First-principles data

In2B2As3Sb (Cm)
functional: PET-OMAD-S (machine-learned potential)
volume: 21.0 Å³ per atom

TiNbZn2 (P4/mmm), uniaxial strain ∥ [100]: +1%
functional: PET-MAD-S 1.6 (machine-learned potential)
volume: 15.5 Å³ per atom

LaYCuZn (P4mm)
functional: MACE-MPA-0 (machine-learned potential)
volume: 23.8 Å³ per atom

m-ZrO2, P = 5 GPa
functional: rigid-ion Morse (force field)
volume: 11.5 Å³ per atom
lab value: ZrO2 (P21/c) at ambient pressure: volume = 11.74 Å³/atom (diffraction)

SnCSi (Imm2), (001)-plane biaxial strain: +2.4%
functional: DFT (LDA)
volume: 16.8 Å³ per atom

BaMgRh2N2 (P4/mmm)
functional: DFT-PBEsol
volume: 17.7 Å³ per atom

CuPt3 (Pmmm)
functional: DFT (LDA)
volume: 13.9 Å³ per atom

Cu3Au-type TiIr3, (001)-plane biaxial strain: +2%
functional: DFT-PBEsol
volume: 14.4 Å³ per atom
lab value: unstrained TiIr3 (Pm-3m): volume = 14.36 Å³/atom (diffraction)

Hg2Pb5S4Se3 (R3m)
functional: DFT (LDA)
volume: 24.2 Å³ per atom

MgCl2 (P6_3mc)
functional: r2SCAN+D3(BJ)
volume: 21.8 Å³ per atom
lab value: MgCl2 (P-3m1): volume = 22.68 Å³/atom (diffraction)

Cu2CdHfSe2Te2 (Fmm2), (001)-plane biaxial strain: +1%
functional: DFT-PBEsol
volume: 26.4 Å³ per atom

HfTiZnIn (P4mm)
functional: TPSS
volume: 18.0 Å³ per atom